compound	symmetry	system	method	result	expt.
ordered GaP<sub>0.375</sub>As<sub>0.625</sub>	R3m	-	PBEsol	calculated band gap 0.76 eV	-
Al6As5Sb	Cm	-	PBEsol	calculated lowest direct band-gap energy E<sub>dir</sub> 0.973 eV	-
face-centered cubic tungsten	-	-	SevenNet-0 (machine-learned potential)	atomic volume 16.5 A^3/atom	W (Im-3m): volume 15.85 Å³/atom (298 K, diffraction)
Ag<sub>2</sub>MnSn intermetallic	Fm-3m	-	PBEsol	atomic volume 17.6 A^3/atom	-
ordered In<sub>0.5</sub>Ga<sub>0.25</sub>Al<sub>0.25</sub>As	R3m	-	B3LYP	calculated band gap 0.93 eV	-
ordered W<sub>0.5</sub>Mo<sub>0.5</sub>PBr	P-6m2	-	PBE+D3(BJ)	formation energy per atom 0.06 eV per atom	-
Ag	Fm-3m	-	PBEsol	θ<sub>D</sub> from elastic constants 237.5 K	Debye temperature 225 K (bulk)
MnCuCd<sub>2</sub> intermetallic	P4/mmm	+1.2% biaxial strain in the (001) plane	PBE	cell length a 3.133 Å; length of lattice vector c 7.048 Å; volumetric mass density 8.242 g/cm³; ⟨d<sub>NN</sub>⟩ 2.802 Å; shortest Mn nearest-neighbour distance 2.889 Å; maximum first-shell Mn–neighbour separation r<sub>max</sub> 3.133 Å	-
In3AlP2As2	Pm	-	PBE	calculated band gap 0.16 eV	-
lithium tin nitride Li<sub>2</sub>SnN<sub>2</sub>	P-3m1	+1.5% uniaxial strain along [0001]	PBEsol	average lateral strain -0.196 %	-
In9Ga3Se6TeS5	P31m	-2% biaxial strain in the (0001) plane	PBEsol+D3(BJ)	calculated band gap 0.86 eV	-
ordered Ge<sub>0.5</sub>Si<sub>0.5</sub>O<sub>2</sub>	P2<sub>1</sub>	+1.5% shear strain between [001] and [010]	PBE	strain-induced change in total energy 0.583 meV atom⁻¹; σ<sub>shear</sub> 0.797 GPa	-